{"formula": "LiPd2Sb2", "sg": "P-6m2, No. 187", "case": "(10-11) slab", "xc": "r2SCAN meta-GGA", "E_surf [J m⁻²]": 0.22}
{"formula": "Na3ErV2O8", "sg": "P21/c, No. 14", "xc": "DD-r2SCANH", "remark": "4f levels left out", "bandgap difference (lowest direct − fundamental, DD-r2SCANH) [eV]": 0.06}
{"formula": "Mn3CoSi4", "sg": "R3", "case": "(10-11) surface", "xc": "RPBE", "Ead of N using RPBE [eV]": 0.02}
{"formula": "ZnGaAlO4", "sg": "Imma, No. 74", "xc": "TASK", "calculated difference between the minimum direct gap and the fundamental gap with the TASK functional [eV]": 0.04}
{"formula": "CaLa4Si3O13", "sg": "P63, No. 173", "xc": "the study of doping limits (r2SCAN, against HSE06's band edges)", "n-type Fermi-level pinning position below the conduction band edge [eV]": 1.21}
{"formula": "Ti2TaMo2", "sg": "I4/mmm, No. 139", "case": "(001) slab, slab: large", "xc": "r2SCAN meta-GGA", "nitrogen adsorption energy calculated with the r²SCAN functional [eV]": -3.06, "oxygen adsorption energy calculated with the r²SCAN functional [eV]": -2.87, "r2SCAN-calculated ΔΔE_ads(N − O) [eV]": -0.191}
{"formula": "Ge7MoTe16", "sg": "C2, No. 5", "xc": "r2SCANh", "density ρ [g cm⁻³]": 5.09, "formation energy ΔEcp relative to the most competing phases [meV/atom]": 79}
{"formula": "Ca(SeCN)2", "sg": "C2/c, No. 15", "case": "gap: HSE06, wavelength: 589, thickness: 500", "xc": "an independent-particle absorption spectrum (r2SCAN, shifted to HSE06's gap)", "calculated blueshift of the optical absorption onset from the electronic band gap [eV]": 0.26, "refractive index at 589 nm": 2.10, "birefringence Δn at 589 nm": 0.583}
{"formula": "α-gallium germanium telluride", "xc": "r2SCAN+rVV10", "G [GPa]": 23, "Young's modulus E [GPa]": 56}
{"formula": "Sr2SbCl", "sg": "R-3m", "xc": "HSE06 hybrid DFT", "mean atomic volume [Å3/atom]": 35.3}
{"formula": "CdZn3S4", "sg": "P-43m, No. 215", "xc": "HSE06 hybrid DFT", "calculated smallest direct gap [eV]": 2.94, "calculated Eg (with SOC) [eV]": 2.92, "experimental value": "Cd0.25Zn0.75S (alloy, P63mc): band gap = 3.2 eV (film, optical absorption)"}
{"formula": "Sb(BF4)F4", "sg": "P21/c, No. 14", "xc": "r2SCAN+rVV10", "density ρ [g cm⁻³]": 3.68, "formation energy ΔEcp relative to the most competing phases [meV/atom]": 28, "cohesive energy per atom [eV/atom]": 4.26}
{"formula": "tetradymite-type Sb2Te2Se", "sg": "R-3m, No. 166", "xc": "G0W0@r2SCAN", "calculated difference between the direct and fundamental G0W0 band gaps without excitonic effects [eV]": 0.00}
{"formula": "SrCd2", "sg": "Imma, No. 74", "xc": "r2SCAN meta-GGA", "magnetic moment [μ_B/atom]": 0.00}
{"formula": "Rb4Au6Se3S2", "sg": "P-62c, No. 190", "xc": "G0W0 with spin-orbit coupling", "calculated band gap Eg [eV]": 2.75}
{"formula": "Sr2HfO4", "sg": "P42/ncm, No. 138", "case": "Sb_Hf center", "xc": "the study of a defect (r2SCAN, against HSE06's band edges, with one trapped carrier's self-interaction removed)", "ΔHf of the defect at EF = E_VBM + Eg/2 in its most favorable growth limit [eV]": -0.14, "defect formation energy at mid-gap on the lowest-energy site under the most favorable growth conditions [eV]": -0.14}